Computed values

When wurtzite indium(III) nitride in P63mc, No. 186 (-3.6% (11-20) biaxial strain, out-of-plane dimension fixed) is calculated with GFN1-xTB (tight binding) (remark: without LO-TO splitting), the highest Γ-point phonon frequency is 468 1/cm. As measured, InN (F-43m) has a highest zone-centre phonon of 457 cm⁻¹ (film, Raman scattering).
When Ta4Co6AgCu in Cm is calculated with PET-OMat-S (machine-learned potential) (remark: without LO-TO splitting), the highest Γ-point phonon frequency is 376 1/cm.
When chalcopyrite ZnGeP2 in I-42d (+1.5% uniaxial strain along [001], other dimensions held) is calculated with DFT-PBEsol (remark: without LO-TO splitting), the highest Γ-point phonon frequency is 377 1/cm. Experiment gives unstrained ZnGeP2 (I-42d) a highest zone-centre phonon of 399 cm⁻¹ (optical phonon spectroscopy).
When alpha-GeTe in R3m (-1.5% biaxial strain in the (11-20) plane, other dimensions held) is calculated with DFT-PBE (remark: without LO-TO splitting), the highest Γ-point phonon frequency is 141 1/cm. Experiment gives unstrained GeTe (R3m) a highest zone-centre phonon of 123 cm⁻¹ (Raman).
We ran MACE-MPA-0 (machine-learned potential) on Pd5ZnSe in P4/mmm (remark: without LO-TO splitting) and found that its highest Γ-point phonon frequency is 182 1/cm.
When WCoAl10 in R-3 is calculated with PET-OMat-S (machine-learned potential) (remark: without LO-TO splitting), the highest Γ-point phonon frequency is 406 1/cm.
We ran Stillinger-Weber (force field) on HgZnSTe in R3m, No. 160 (remark: without LO-TO splitting) and found that its highest Γ-point phonon frequency is 400 1/cm.
We ran SevenNet-l3i5 (machine-learned potential) on CoCuSn8 in C222, No. 21 (remark: without LO-TO splitting) and found that its highest Γ-point phonon frequency is 153 1/cm.
When alpha-gallium(III) nitride (ε_biax = +1.6% in the (11-20) plane) is calculated with DFT-PBEsol (remark: without LO-TO splitting), the highest Γ-point phonon frequency is 654 1/cm. Experimentally, unstrained GaN (P63mc) has a highest zone-centre phonon of 692 cm⁻¹ (300 K, inelastic x-ray scattering).
We ran PET-OMAD-S (machine-learned potential) on indium(II) sulfide in I4/mcm, No. 140 (remark: without LO-TO splitting) and found that its highest Γ-point phonon frequency is 330 1/cm. Experiment gives InS (Pnnm) a highest zone-centre phonon of 317.6 cm⁻¹ (single crystal, 300 K, Raman scattering).
We ran PW91 on AlBNP in P3m1 (+2% biaxial strain in the (0001) plane) (remark: without LO-TO splitting) and found that its highest Γ-point phonon frequency is 816 1/cm.
We ran PET-OMat-S (machine-learned potential) on CoAgAl in P3m1, No. 156 (remark: without LO-TO splitting) and found that its highest Γ-point phonon frequency is 303 1/cm.